orthorhombic Sc3Mn2OsSi3 in Amm2, no. 38 | PBE | volume per atom: 15.8 A^3/atom
trigonal CdZnSeTe in P3m1, no. 156 | PBEsol | volume per atom: 28.1 A^3/atom
rhombohedral ordered CdS0.5Se0.5 in R-3m, no. 166 | MACE-MPA-0 (machine-learned potential) | volume per atom: 22.3 A^3/atom
monoclinic Ga7AlP3As5 in Pm, no. 6, -1% biaxial strain in the (001) plane | PBEsol | lattice constant a: 6.763 Å | b lattice parameter: 3.906 Å | unit-cell edge length c: 13.14 Å | theoretical density: 4.772 g cm⁻³ | mean nearest-neighbour distance: 2.380 Å | minimum first-shell coordination distance d_min of Al: 2.363 Å
trigonal ordered Sc0.5Ga0.5N in P3m1, no. 156, on the lattice of ScInN2 | HSE06 | calculated band gap: 2.45 eV
rhombohedral ordered Hf0.5Zr0.5C in R-3m, no. 166, +1% biaxial strain in the (0001) plane | PBEsol | volume per atom: 12.6 A^3/atom
1T-SnSSe, +1.6% biaxial strain in the (0001) plane | PBE+D3(BJ) | calculated band gap: 0.61 eV [measured: SnSSe (alloy, P-3m1): band gap 1.59 eV (nanostructure, diffuse reflectance)]
AuAsP2O7 in C2 | SevenNet-l3i5+D3(BJ) (machine-learned potential) | volume per atom: 13.2 A^3/atom
trigonal Zn4S2SeTe in P3m1, no. 156 | PBEsol | E_form: -0.62 eV per atom
SrAl2ZrO6 in P-3m1 | MACE-MPA-0 (machine-learned potential) | lowest zone-center optical phonon frequency (negative if imaginary): 95.36 cm-1
2H-gallium arsenide | LDA | lowest zone-center optical phonon frequency (negative if imaginary): 54.07 cm-1
LaPrZn6Si4 in P6/mmm, +1.2% biaxial strain in the (0001) plane | PET-OMat-S (machine-learned potential) | volume per atom: 18.7 A^3/atom
TaVN2 in P-6 | PBE | E_form: -1.07 eV per atom
cubic rubidium niobate | HSE06 | calculated band gap: 2.58 eV
Al2PAs in P3m1 | PBE0 | calculated minimum direct band gap: 3.315 eV
trigonal ZnCd5Te6 in P31m, no. 157 | PBE | hole effective mass (harmonic mean over directions): 0.197 mₑ
monoclinic MoNb3O8 in Cm, no. 8, at 6 GPa | PBE | DOS within ~0.4 eV of EF: 0.237 states/eV per atom
hexagonal VMo2N3 in P-6m2, no. 187 | revPBE | DOS within ~0.4 eV of EF: 0.491 states/eV per atom
MnCoPd3Ni3 in P-4m2, +1% biaxial strain in the (001) plane, other dimensions held | PBE | calculated band gap: 0.00 eV
rhombohedral ordered Al0.5In1.5O3 in R32, no. 155, R3 order with 38% unlike pairs | PBE (remark: doubtful: it includes the strain energy of another functional's geometry) | E_form: -1.84 eV per atom
WMoN2 in Imm2, +3.6% biaxial strain in the (001) plane | PBE | DOS within ~0.2 eV of EF: 0.595 states/eV per atom | avg. Fermi velocity vF: 5.315 10⁵ m/s | strain energy: 57.11 meV/atom | mean biaxial stress (tension positive): 23.66 GPa
LaAg2Al3 in P6/mmm | PBE | bulk modulus: 82 GPa
monoclinic AsSbSTe2 in Pm, no. 6 | PBEsol | As-site bond length averaged over the 6 nearest neighbours: 2.838 Å
TiSi5N8 in I-4 | LDA | Hill shear modulus: 100.4 GPa | Hill-averaged Young's modulus: 265.5 GPa | elastic stiffness constant C11: 321.8 GPa | elastic stiffness constant C12: 245.3 GPa | elastic stiffness constant C13: 200.5 GPa